First-principles data

Compound  Space group  Case  Functional  Remark  Result  observed
RuNbLaKO₆  F-43m  ε_[111] = +3%, uniaxial  r²SCAN  doubtful  spin polarisation near the Fermi level -99.41 %  -
MnTe  P6₃/mmc  -  GGA-PBEsol  -  largest spin moment on one atom 3.884 μB  MnTe (NiAs type, P63/mmc): ordered moment 5 μB (for Mn)
4H-SiC  P63mc  +3% uniaxial strain along [0001], other dimensions held  EDIP (force field)  -  energy relative to the unstrained cell 12.93 meV/atom; uniaxial stress, positive in tension 13.15 GPa  -
SbVSe₄  -  atomically thin sheet, in-plane uniaxial ε = +1.6%, ⊥ shortest lattice translation, other dimensions kept constant  GGA-PBEsol  -  net moment 0.0 μB per atom  -
NbHfO₄  I4₁/a  -  GGA-PBEsol  -  energy of formation -3.0 eV per atom  -
ReMoC₂Se₂  P2/m  using the MoCrC₂Se₂ cell parameters  LDA  -  density of states within about 0.2 eV of the Fermi level 0.328 states/eV per atom  -
RuCo  R-3m  -  GGA-PBE  not the ground state  density of states within about 0.2 eV of the Fermi level 1.358 states/eV per atom; mean Fermi velocity 4.104 10⁵ m/s; spin polarisation near the Fermi level -10.53 %; largest spin moment on one atom 0.983 μB  -
face-centered cubic Al  -  -  GGA-PBEsol  -  volume 16 Å³ per atom  volume 16.60 Å³/atom (diffraction)
Zn₂AuCuGe₂  R3m  -  GGA-PBEsol  -  density 8.742 g/cm³; mean distance to the nearest neighbour 2.481 Å; lattice constant a 4.136 Å; lattice constant c 20.64 Å; mean distance from the Cu site to its 8 nearest neighbours 2.488 Å  -
CaF2-type NiSi₂  -  -  PET-MAD-S 1.6 (machine-learned potential)  -  longitudinal speed of sound in a polycrystal 7.554 km/s; transverse speed of sound in a polycrystal 4.170 km/s; elastic Debye temperature 589.8 K  -
β-Si₃N₄  P6₃/m  -1.5% biaxial strain parallel to (10-10)  PET-OMAD-S (machine-learned potential)  -  volume 10 Å³ per atom  unstrained Si3N4 (P63/m): volume 10.39 Å³/atom (150 K, diffraction)
CrAgS₂  R3m  ε_[0001] = -1%, uniaxial  r2SCAN+rVV10  -  largest spin moment on one atom 3.042 μB  unstrained CrAgS2 (R3m): ordered moment 2.66 μB (for Cr, 1.5 K, neutron powder diffraction)
Co₄WTi  F-43m  -  MACE-MPA-0 (machine-learned potential)  -  energy of formation -0.1 eV per atom  -
K2TaNbS6  P4/mmm  -  SevenNet-0 (machine-learned potential)  -  lowest optical phonon at the zone centre (negative if imaginary) -176.8 cm⁻¹  -
Ga₄ScYN₆  Cm  -2.4% biaxial strain parallel to (001)  PBE+SOC  -  theoretical smallest direct gap 3.119 eV  -
CsK2  P63/mmc  -3% biaxial strain in the (0001) plane  LAK  -  density of states within about 0.4 eV of the Fermi level 0.763 states/eV per atom  -